Computed values

1. ZrIrCo5Ge6 (space group Cmm2): SCAN density of states within about 0.4 eV of the Fermi level 0.519 states/eV per atom
2. delafossite silver indium oxide: GGA-PBEsol (remark: without LO-TO splitting) highest zone-center phonon 601 cm⁻¹; vs lab value: highest zone-centre phonon 614 cm⁻¹ (3-layer polytype, powder, Raman)
3. CuBiS2 (space group Pnma), +3% uniaxial strain along [100], other dimensions held: PET-OMAD-S (machine-learned potential) energy relative to the unstrained cell 5.057 meV/atom, uniaxial stress, positive in tension 2.470 GPa
4. α-quartz silica, +1% biaxial strain in the (0001) plane: PET-OMAD-S (machine-learned potential) volume 13.1 Å³ per atom; vs lab value: unstrained SiO2 (P3221): volume 12.58 Å³/atom (298 K, diffraction)
5. O₅SbTa (space group Pm, no. 6), +0.8% biaxial strain in the (100) plane: GGA-PBE hole mass (harmonic mean over directions) 2.054 m_e
6. AlIn₄PSb₄ (space group P4mm, no. 99), at 4 GPa: GGA-PBEsol density of states within about 0.2 eV of the Fermi level 0.509 states/eV per atom
7. ordered Ga₀.₇₅Al₀.₂₅As (space group Pmm2, no. 25), +2% biaxial strain in the (100) plane: GGA-PBEsol volume 23.4 Å³ per atom
8. AlGa₆N₇ (space group C2/m, no. 12), +0.5% biaxial strain in the (100) plane: SevenNet-l3i5 (machine-learned potential) volume 9.6 Å³ per atom